HSE03 predicts that PtIr2Cu3 in P-6m2 (biaxially strained by +2.25% in the (0001) plane) has an electronic density of states near the Fermi level (within about 0.2 eV) of 0.755 states/eV per atom and an average in-plane normal stress (+ tensile, − compressive) of 10.41 GPa. r²SCAN gives CaPd2AsP3 in Imm2 (biaxially strained by -1.2% in the (001) plane) (remark: without LO-TO splitting) a maximum zone-center phonon frequency (no LO-TO splitting) of 519 cm⁻¹. PET-MAD-S 1.6 (machine-learned potential) predicts that ScPt2Zn3 in P6/mmm (remark: without LO-TO splitting) has a maximum zone-center phonon frequency (no LO-TO splitting) of 297 cm⁻¹. As measured, GeO2 (P42/mnm) has a volume of 9.23 Å³/atom (diffraction). HSE gives rutile germanium(IV) oxide in P42/mnm a volume of 9.3 Å³ per atom. r²SCAN gives GaAl2Sb3 in P3m1 (at p = 2 GPa) a volume of 28.4 Å³ per atom. HSE gives LiBiF6 (lithium hexafluorobismuthate) in P312 (remark: without LO-TO splitting) a maximum zone-center phonon frequency (no LO-TO splitting) of 578 cm⁻¹. HSE predicts that Cs2NbF4 in I4/mmm has a volume of 21.2 Å³ per atom. GGA-PBEsol predicts that AcSCl in F-43m (biaxially strained by -0.5% in the (111) plane) has a lowest optical-branch frequency at the BZ center (negative for an imaginary mode) of 158.4 cm⁻¹, a relative permittivity εr (electronic contribution, averaged over directions) of 4.872, a zero-frequency electronic refractive index (directional average) of 2.207 and a birefringence Δn (ne − no) of 0.001.